PET-OMAD-S+D3(BJ) (machine-learned potential) predicts that GeI3 [R-3] (+1.5% biaxial strain in the (10-10) plane) has a V/N of 37.6 Å³ per atom. DFT (PBEsol) predicts that MnGe [P6/mmm] (no spin) has a V/N of 14.0 Å³ per atom. DFT (PBEsol) gives In3Al3Sb4As2 [#156] a V/N of 29.7 Å³ per atom. PET-OMat-S+D3(BJ) (machine-learned potential) gives CB4Cl6O [#160] a V/N of 21.9 Å³ per atom. In experiments on CB4Cl6O (R3m), the volume is 22.69 Å³/atom (292 K, diffraction). PET-OMAD-S (machine-learned potential) predicts that Sr2Ga2Se5 [Ima2] has a V/N of 26.5 Å³ per atom. optB88-vdW predicts that ZnCoSe2 [#115] (remark: not the ground state) has a V/N of 22.0 Å³ per atom. GFN1-xTB (tight binding) gives SiGe7 [#115] a V/N of 24.0 Å³ per atom. MACE-MPA-0 (machine-learned potential) predicts that LiCoN [Pmn21] (+4.5% biaxial strain in the (010) plane) has a V/N of 10.1 Å³ per atom.